Within r2SCAN, Co2In2GeO8 (space group C2/m) is found to have an average volume per atom of 10.6 Å³/atom.
Within r2SCAN, Y₆BiS₃ (space group No. 11) is found to have an average volume per atom of 25.8 Å³/atom.
hexagonal Ge2Sb2Te5 (space group P-3m1) was studied in vdW-DF-cx, where its average volume per atom equals 29.3 Å³/atom.
Sr₄TiN₄ (space group No. 2) was studied in HSE06, where its average volume per atom equals 18.3 Å³/atom.
Within r²SCAN+rVV10, ScInTe₃ (space group No. 160) is found to have an average volume per atom of 33.1 Å³/atom.
Bi₇IrSb₂₄S₄₈ (space group No. 1) was studied in r²SCAN+D4, where its average volume per atom equals 25.0 Å³/atom.
indium(I) fluoride (space group No. 57) was studied in r²SCAN+rVV10, where its average volume per atom equals 18.8 Å³/atom.
Within r2SCAN, HfRh₆SiP₃ (space group No. 174) is found to have an average volume per atom of 14.1 Å³/atom.
Within r2SCAN, Sc₃Cu₂Ga (space group No. 123) is found to have an average volume per atom of 17.6 Å³/atom.
Within r²SCAN+rVV10, Au2TlBi2 (space group P4/nmm) is found to have an average volume per atom of 27.6 Å³/atom.
As measured, NiSi (Pnma) has a volume of 12.10 Å³/atom (diffraction). B20 nickel monosilicide (space group No. 198) was studied in PBEsol, where its average volume per atom equals 11.2 Å³/atom.
Sc₂Se₂S (space group No. 12) was studied in r²SCAN+rVV10, where its average volume per atom equals 22.8 Å³/atom.
Mg₃MoN₄ (space group No. 31) was studied in r2SCAN, where its average volume per atom equals 12.8 Å³/atom.
Experiment gives CaZn2Sb2 (P-3m1) a volume of 25.50 Å³/atom (diffraction). CaZn₂Sb₂ (space group No. 164) was studied in r2SCAN, where its average volume per atom equals 25.5 Å³/atom.
Within r²SCAN+rVV10, SnV₂O₇ (space group No. 205) is found to have an average volume per atom of 16.7 Å³/atom.
NbPtGe (space group No. 62) was studied in PBEsol, where its average volume per atom equals 15.7 Å³/atom.
Mg₃ZnGa₈Sn₄N₁₆ (space group No. 119) was studied in r²SCANh, where its average volume per atom equals 12.4 Å³/atom.
TmMn₂O₅ (space group No. 55) was studied in r²SCAN+U, where its average volume per atom equals 10.7 Å³/atom.
Be15GaSn16P32 (space group P-4) was studied in r2SCAN, where its average volume per atom equals 20.1 Å³/atom.
Within r2SCAN, Ti3SiN2 (space group P63/mmc) is found to have an average volume per atom of 11.3 Å³/atom.
Within r2SCAN, Ca3TaN3 (space group Cmcm) is found to have an average volume per atom of 17.1 Å³/atom.
Within r2SCAN, Ti₈SnSi₇ (space group No. 2) is found to have an average volume per atom of 15.4 Å³/atom.
Within r2SCAN, Ba₆Ag₅ (space group No. 71) is found to have an average volume per atom of 37.0 Å³/atom.
Within r²SCAN+U, In2V2O7 (space group Pnma) is found to have an average volume per atom of 10.9 Å³/atom.